Simulation summary

We ran r²SCAN on GeO4Ti [P-42_1m, no. 113] and found that its cell volume per atom is 9.9 Å3/atom.
In experiments on V8O15 (P-1), the volume is 9.90 Å³/atom (diffraction). We ran r²SCAN+U on V8O15 [P-1] and found that its cell volume per atom is 10.1 Å3/atom.
We ran HSE06+D3 on orthorhombic neodymium sesquisulfide and found that its cell volume per atom is 22.7 Å3/atom.
We ran r²SCAN on the Sc-Au-Cd compound Sc4AuCd3 [P4/mmm, no. 123] and found that its cell volume per atom is 21.2 Å3/atom.
When Ni5Pt2 [C2/m] is calculated with r²SCAN, the cell volume per atom is 12.1 Å3/atom.
When MnFeSiO4 [Pnma] is calculated with r²SCAN+U, the cell volume per atom is 11.3 Å3/atom.
Experiment gives TmFeO3 (Pnma) a volume of 11.10 Å³/atom (diffraction). We ran r²SCAN+U on TmFeO3 (thulium orthoferrite) [Pnma, no. 62] and found that its cell volume per atom is 11.0 Å3/atom.
Experimentally, SrGa4 (I4/mmm) has a volume of 21.22 Å³/atom (120 K, diffraction). When SrGa4 [I4/mmm] is calculated with r²SCAN, the cell volume per atom is 20.9 Å3/atom.